DFT results

formula  space group  system  functional  result  expt.
MoO3-II  P21/m  -  an optimally tuned hybrid with spin-orbit coupling  theoretical VBM–CBM gap 3.58 eV  MoO3 (Pnma): band gap = 2.8 eV (powder, diffuse reflectance)
Mg2AlTaN4  Pc  -  hybrid DFT (HSE06)  theoretical VBM–CBM gap 4.68 eV  -
Mg2AsI6Br  P-1, no. 2  wavelength: 589  hybrid DFT (HSE06)  index of refraction at λ = 589 nm (HSE06) 2.36; HSE06 birefringence at 589 nm 0.206  -
Mg4B6O12Te  I-43m, no. 217  -  DFT (r2SCAN)  shear modulus 75 GPa; modulus of elasticity 196 GPa  -
Sr4LaPt2  P-1  no spin  DFT (r2SCAN)  cell volume per atom 36.1 Å³ per atom  -
bismuth selenide (Bi2Se3)  P-3m1, no. 164  -  HSE06+D3  cell volume per atom 27.9 Å³ per atom  Bi2Se3 (R-3m): volume = 28.38 Å³/atom (diffraction)
SnIrO4  Cmmm, no. 65  -  DFT (r2SCAN)  cell volume per atom 11.5 Å³ per atom  -
chalcopyrite BeGeP2 (101)  -  -  DFT (r2SCAN)  surface energy γ 1.16 J/m^2  -
Al4ZrCN4  R3m, no. 160  -  DFT (r2SCAN)  bulk modulus K 206 GPa  -
Y2ScC2  P-3m1, no. 164  spin-orbit: if heavy  DFT (r2SCAN)  electrical resistivity of a square nanowire 8 nm wide at 300 K (r2SCAN, with any SOC correction) 44.9 micro-ohm cm  -
Ag2In4Se7  C2, no. 5  -  a fit to the RPA's screening (on r2SCAN's bands)  reciprocal screening length 1.17 Å⁻¹  -
NaFeS2  Pna21, no. 33  -  DFT (r2SCAN)  bulk modulus K 34 GPa  -